[r²SCAN] Pt4RbGe4 [#87]: elastic shear modulus = 43 GPa, Young's modulus (Y) = 115 GPa
[HSE] HgAgAsS3 [#9]: theoretical E_g^dir = 2.29 eV, theoretical SOC-corrected band gap = 2.12 eV, theoretical density = 5.74 g/cc, formation energy ΔE_cp relative to the most competing phases = 2 meV/atom [lab value: optical gap 1.9 eV (at an unstated temperature), density 6.11 g/cm³ (laffittite)]
[HSE] NbInO3 [#1]: net magnetic moment μ = 0.0 μ_B/atom
[GGA-PBEsol] AlY2Ge3 [#62]: volume = 20 Å³ per atom
[r2SCAN+rVV10] Sc5W2C7 [C2/m]: elastic shear modulus = 136 GPa, Young's modulus (Y) = 334 GPa
[r²SCAN] AlPt2 [#62]: net magnetic moment μ = 0.0 μ_B/atom
[an optimally tuned hybrid (PBE-based, with a spin-orbit correction)] MgCu2GeSe4 [#31]: theoretical E_g^dir − E_g (optimally tuned hybrid) = 0.00 eV
[r2SCAN+rVV10] CuGePSe [#160]: elastic shear modulus = 34 GPa, Young's modulus (Y) = 90 GPa